Simulation summary

We ran G0W0@r2SCAN on IrPS in Pmn2$_1$ (start: r²SCAN) and found that its minimum direct G0W0 band gap (r2SCAN starting point) is 2.29 eV and its minimum direct gap minus fundamental gap from G0W0 on top of r2SCAN is 0.42 eV.

We ran HSE06, on the structure from r2SCAN+rVV10 on CsZnSb in P-6m2 and found that its HSE06 electronic dielectric constant is 8.31.

When RhAsO in Pca2$_1$ is calculated with PBE, the ρ$_{calc}$ is 7.88 g/cm3, the energy above the convex hull of competing phases is 28 meV atom⁻¹ and the cohesive energy of the solid is 4.73 eV per atom.

When Na$_5$NbO$_5$ in C2/c is calculated with r2SCAN, the electron DOS mass is 0.57 m₀, the electron effective mass in the lightest direction is 0.52 m₀, the m*$_e$ along the heaviest axis is 0.62 m₀, the energy of the next band above the CBM at the same k-point, relative to the CBM is 0.89 eV, the hole DOS mass is 10.81 m₀ and the lowest hole effective mass in any crystal direction is 4.69 m₀.

When magnesium aluminate spinel is calculated with HSE06 (remark: without LO-TO splitting), the highest Γ-point phonon frequency is 774 cm⁻¹. When it is measured, the highest zone-centre phonon is 768 cm⁻¹ (cubic spinel, single crystal, confocal Raman).

When double perovskite Cs₂NaBiBr₆ is calculated with r2SCAN+rVV10, the maximum eigenvalue of the hole effective-mass tensor is 2.35 m₀, the separation ΔE between the top valence band and the next lower band at the hole band edge is 0.55 eV, the minimum energy separation to the next conduction band for states near the CBM is 0.91 eV, the smallest separation ΔE$_{min}$ to the next band for near-edge hole states is 0.21 eV, the max(m$_e$*, m$_h$*) over all directions is 2.35 m₀ and the heavier of the conduction- and valence-band DOS masses is 7.51 m₀.

When TlCrSe$_2$ in P$\bar{3}$m1 is calculated with r2SCAN+rVV10, the ρ$_{calc}$ is 7.39 g/cm3, the cohesive energy of the solid is 3.60 eV per atom and the DOS at E$_F$ is 0.053 per eV per atom.

We ran r2SCAN on Ni$_2$ZrSb in P6$_3$/mmc and found that its net magnetization is 0.00 μB per atom.